Crystal & Symmetry & System & Method & Remark & Result & lab value \\
\hline
monoclinic ordered Hg$_{0.2}$Zn$_{0.8}$Se$_{0.2}$Te$_{0.8}$ & Cm & - & HSE06 & - & minimum first-shell distance around Te 2.641 angstrom; longest Te bond length in the first coordination shell 2.818 angstrom & - \\
monoclinic ordered K$_{0.5}$Na$_{0.5}$MgGe$_2$O$_5$F & C2/m & - & PBEsol & - & Debye temperature from elastic constants 358.2 K & - \\
BP & P-6m2 & -2% uniaxial strain along [1-100] & GFN1-xTB (tight binding) & without LO-TO splitting & top zone-centre optical mode 958 cm^-1 & unstrained BP (zinc blende, F-43m): highest zone-centre phonon 794 cm⁻¹ (300 K, Raman scattering) \\
WTiZrSnS8 & P-1 & - & HSEsol & - & DOS within ~0.4 eV of E$_F$ 0.253 states/eV per atom & - \\
triclinic InZnAgSe$_3$ & P1 & - & HSE12s & - & calculated electronic band gap 1.09 eV & - \\
hexagonal Zn$_4$NiSc & P$\bar{6}$m2 & - & r2SCAN & - & intrinsic resistivity at 300 K 34.6 μΩ-cm & - \\
tetragonal TlCuTe$_2$ & I$\bar{4}$2d & under biaxial strain of -1.5% in the (001) plane & LDA & - & lowest Γ-point phonon frequency excluding acoustic modes (imaginary reported as negative) 37.73 cm^-1 & - \\
tetragonal ordered InP$_{0.25}$As$_{0.5}$Sb$_{0.25}$ & I$\bar{4}$ & - & PBEsol & - & bulk modulus B 54 GPa & - \\
wurtzite Si$_{0.5}$Ge$_{0.5}$ & P6$_3$mc & under +3.6% shear between [11$\bar{2}$0] and [0001] & PBEsol & - & E$_{strain}$ 3.840 meV atom⁻¹; shearing stress 1.608 GPa & - \\
rhombohedral K$_5$H$_4$F & R$\bar{3}$m & under +3.6% shear between [0001] and [11$\bar{2}$0] & r2SCAN & - & E$_{strain}$ 1.216 meV atom⁻¹; shearing stress 0.500 GPa & - \\
orthorhombic AgCNS & Pnnm & under biaxial strain of -3% in the (001) plane & PBEsol & - & mean atomic volume 19.2 Å³/atom & unstrained AgCNS (Pnnm): volume 20.16 Å³/atom (diffraction) \\
rhombohedral Bi$_4$Ga$_4$CdTe & R3m & under biaxial strain of +3% in the (11$\bar{2}$0) plane & HISS+SOC & - & E$_{strain}$ 15.63 meV atom⁻¹; average in-plane stress (σ$_{xx}$ + σ$_{yy}$)/2 (tensile > 0) 2.340 GPa & - \\
Al2BAs3 & P3m1 & -0.5% uniaxial strain along [0001] & MS2 & - & E$_{strain}$ 0.253 meV atom⁻¹; uniaxial stress (tension positive) -0.945 GPa & - \\
orthorhombic Au$_5$Pd & Cmmm & - & PBEsol+DMFT & - & calculated electronic band gap 0.00 eV & - \\
rhombohedral TaBiCaBaO$_6$ & R3 & - & r2SCAN & - & static relative permittivity 37.1 & - \\
orthorhombic CoLuC$_2$ & Amm2 & - & r2SCAN+SOC & doubtful & average band velocity magnitude at E$_F$ 2.515 10⁵ m/s & - \\